Compound & Symmetry & Case & Functional & Remark & Result & experiment \\
\hline
gallium(II) sulfide & Amm2 & - & r2SCAN+D3(BJ) & - & lattice constant a 15.43 Å; lattice constant b 3.578 Å; lattice constant c 6.195 Å; density 3.953 g/cm³; mean distance to the nearest neighbour 2.325 Å; mean distance from S to its 3 nearest neighbours 2.326 Å & GaS (hexagonal (lamellar), P63/mmc): density = 3.86 g/cm³ \\
Pb7Bi4Se13 & P-1 & neutral interstitial copper atom, 48-atom cell, from the pure elements & optPBE-vdW & doubtful: it includes the strain energy of another functional's geometry & defect formation energy 1.06 eV & - \\
KAuCdS2 (010) surface & P2/c & 16.0 Å film & DFT (PBEsol) & - & electron affinity 2.92 eV & - \\
Au7Cd2Ag & Cm & - & N12 & - & energy of formation -0.12 eV/atom & - \\
SnHg3Se4 & I-42m & copper incorporated on the tin sublattice, 1 in 4 & r2SCAN+SOC & doubtful: it includes the strain energy of another functional's geometry & substitution energy -0.64 eV & - \\
Hf2Ti2Al3 & Cmmm & neutral Al-on-Ti antisite, 28-atom cell, from the pure elements & PET-OMat-S (machine-learned potential) & - & defect formation energy 0.38 eV & - \\
Mo3As & Pm-3n & - & DFT-LDA & - & density of states within about 0.4 eV of the Fermi level 0.645 states/eV per atom & - \\
Fe2CoPt3 & - & (010) film, about 11 Å thick ({110} on the underlying tetragonal axes), with Cu for the outermost Fe & HSE06 hybrid DFT & - & net moment 1.40 μB/atom & - \\
CdZnSeTe & R3m & neutral Zn-on-Te antisite, 28-atom cell, from the pure elements & DFT (PBEsol) & - & defect formation energy 2.03 eV & - \\
YScHf2P4 & P2/m & antimony incorporated on the phosphorus sublattice (next to 3 Hf, 1 Sc and 2 Y), 1 in 16 & HSE06 hybrid DFT & - & density of states within about 0.4 eV of the Fermi level 0.280 states/eV per atom & - \\
MoRh2Co (100) surface & I4/mmm & 5.6 Å film & HSE06 hybrid DFT & - & density of states within about 0.2 eV of the Fermi level 0.589 states/eV per atom; spin polarisation near the Fermi level -5.01 %; largest spin moment on one atom 2.368 μB & - \\
GaAlBAs3 & Imm2 & (010) surface, 11.3 Å film & HSE06 hybrid DFT & - & surface energy 0.70 J/m2 & - \\
Hg3Zn5S4Te4 & Pm & neutral vacancy on the tellurium sublattice (site 1 of 4), 32-atom cell & r2SCAN+rVV10 & - & theoretical gap between filled and empty levels 0.072 eV & - \\
TaMo4Si3 & C2/c & neutral vacancy on the tantalum sublattice, 32-atom cell & optB88-vdW & - & density of states within about 0.4 eV of the Fermi level 0.626 states/eV per atom & - \\
Hf3Si2 & P4/mbm & bismuth incorporated on the silicon sublattice, 1 in 12 & HSE06 hybrid DFT & - & substitution energy 2.29 eV & - \\
La2Fe2CSi2 & C2/m & - & PET-OMat-S (machine-learned potential) & - & volume 17.8 Å³/atom & - \\
V3Te4Se2 & Cm & - & r2SCAN+D3(BJ) & - & density of states within about 0.4 eV of the Fermi level 0.585 states/eV per atom; energy of mixing from VTe2 and VSe2 in the C2/m structure 7.901 meV/atom & - \\
Ca3Mn2O7 & Cmc21 & Al substituting for Mn, 25% Al & HSE06 hybrid DFT & not the ground state & theoretical widest gap near the Fermi level 1.257 eV; theoretical gap between filled and empty levels 0.000 eV; net spin moment of the cell 8 μB; largest spin moment on one atom 2.888 μB & undoped Ca3Mn2O7 (Cmc21): band gap = 1.29 eV (polycrystal, 295 K, diffuse reflectance) \\
In5Ga3P4As4 & R3m & neutral vacancy on the phosphorus sublattice (site 1 of 4), 48-atom cell & DFT (PBEsol) & doubtful: the moment doesn't fit the electron count, so bands are partly filled on this k-mesh & net spin moment of the cell 0.872 μB; largest spin moment on one atom 0.072 μB & - \\
HfGe5N8 & R-3m & O substituting for N (next to 4 Ge), 1 in 16 & MACE-MPA-0+D3(BJ) (machine-learned potential) & - & substitution energy -2.19 eV & - \\
Y6RuIn2 & P31m & zirconium incorporated on the yttrium sublattice (14-fold site), 1 in 18 & HSEsol & - & density of states within about 0.4 eV of the Fermi level 0.904 states/eV per atom & - \\
HfTiMo2N4 (010) surface & C2/m & 4.3 Å film & DFT-LDA & - & density of states within about 0.2 eV of the Fermi level 0.652 states/eV per atom & - \\
Zn8SeTe7 & P3m1 & neutral interstitial hydrogen atom, 48-atom cell & DFT-LDA & doubtful: the moment doesn't fit the electron count, so bands are partly filled on this k-mesh & net spin moment of the cell 0.584 μB; largest spin moment on one atom 0.147 μB & - \\
Hf5Zn3 & P4/mmm & (110) surface, 6.8 Å film & HSE06 hybrid DFT & - & work function 4.31 eV & - \\